* Hf2TaSe4Te2 (P3m1), +1% uniaxial strain along [1-100]: vdW-DF-cx theoretical bandgap energy 0.00 eV
* cubic IrNi (Pm-3m), on the lattice of IrAl: HSE12 theoretical bandgap energy 0.00 eV
* MgZnO2 (P-4m2), -2% uniaxial strain along [001]: hybrid DFT (HSE06) theoretical bandgap energy 3.71 eV [measured: MgZnO2 (alloy, P63mc): band gap 4.5 eV (film)]
* cubic Sr2Si (Fm-3m), -1.6% biaxial strain in the (001) plane: DFT (r2SCAN) theoretical bandgap energy 0.40 eV
* triclinic SnSi2P3 (P1): DFT (r2SCAN) theoretical bandgap energy 0.52 eV
* rhombohedral YLuO3 (R32): optB88-vdW theoretical bandgap energy 4.37 eV
* Mg2HgS3 (Cc): hybrid DFT (HSE06) theoretical bandgap energy 2.81 eV
* InTaO4 (C2/m), -0.75% uniaxial strain along [010]: hybrid DFT (HSE06) theoretical bandgap energy 5.19 eV
* orthorhombic SiTe (Cmc21), -3% biaxial strain in the (010) plane, other dimensions held: MN12-SX theoretical bandgap energy 1.12 eV [measured: unstrained SiTe (amorphous): optical gap 1.24 eV (mobility edge to mobility edge transition, pump-probe reflectivity)]
* rhombohedral perovskite KNbO3, +1.5% shear strain between [11-20] and [1-100]: BLYP theoretical bandgap energy 2.25 eV
* SrCaPt2Al (Imm2): HISS+SOC theoretical bandgap energy 0.00 eV
* tetragonal BaLa2Hg3 (P4/mmm): DFT (PBEsol) theoretical bandgap energy 0.00 eV
* rhombohedral In3Te4 (R-3m), +0.5% biaxial strain in the (0001) plane: HISS theoretical bandgap energy 0.00 eV
* Sn2Cd2Se3Te (Pm): hybrid DFT (HSE06) theoretical bandgap energy 0.00 eV
* rhombohedral In3Al2As3P2 (R3m): PBE0 theoretical bandgap energy 1.96 eV
* orthorhombic La2Ir2Ni (Immm): DFT (LDA) theoretical bandgap energy 0.00 eV